{"compound": "YVOSe2", "space_group": "C2/m, monoclinic", "system": "at 5 GPa", "method": "PBEsol+SOC", "magnetic moment [μB/atom]": 0.40}
{"compound": "MnAu2", "space_group": "I4/mmm, tetragonal", "method": "TM", "magnetic moment [μB/atom]": 1.35, "experiment": "saturation moment per atom 1.13 μB (tetragonal, in a saturating field, field-induced ferromagnetic state, fields up to 300 kOe, pulsed-field magnetization)"}
{"compound": "TiAg3", "space_group": "P6_3/mmc, hexagonal", "system": "+2% biaxial strain in the (0001) plane", "method": "r2SCAN-L", "magnetic moment [μB/atom]": 0.39}
{"compound": "Co2FeCu7", "space_group": "Pm, monoclinic", "method": "AM05", "magnetic moment [μB/atom]": 0.55}
{"compound": "cobalt(II) sulfide", "space_group": "P6_3/mmc, hexagonal", "system": "on the lattice of TaS", "method": "TPSS", "magnetic moment [μB/atom]": 0.71}
{"compound": "Fe6SiGe2", "space_group": "P-62m, hexagonal", "method": "r2SCAN meta-GGA", "magnetic moment [μB/atom]": 1.46}
{"compound": "Mg6LaTi", "space_group": "P4/mmm, tetragonal", "method": "BLYP", "remark": "not the ground state", "magnetic moment [μB/atom]": 0.13}
{"compound": "CeCuSi", "space_group": "P63/mmc", "method": "LDA+U+SOC", "magnetic moment [μB/atom]": 0.22, "experiment": "saturation moment per atom 0.4 μB (powder, 4.2 K, magnetization to 35 T extrapolated to zero field)"}
{"compound": "D019 WCo3", "space_group": "P6_3/mmc, hexagonal", "method": "PBEsol+SOC", "magnetic moment [μB/atom]": 0.21}
{"compound": "GdIr2Ga2", "space_group": "I4/mmm, tetragonal", "system": "+1% uniaxial strain along [001]", "method": "MS-B86bl", "magnetic moment [μB/atom]": 1.44}
{"compound": "Rh2MnAl", "space_group": "P4/mmm, tetragonal", "method": "HISS", "magnetic moment [μB/atom]": 1.22}
{"compound": "VGaO3", "space_group": "R-3, rhombohedral", "system": "on the lattice of VAlO3", "method": "DFT (PBEsol)", "magnetic moment [μB/atom]": 0.40}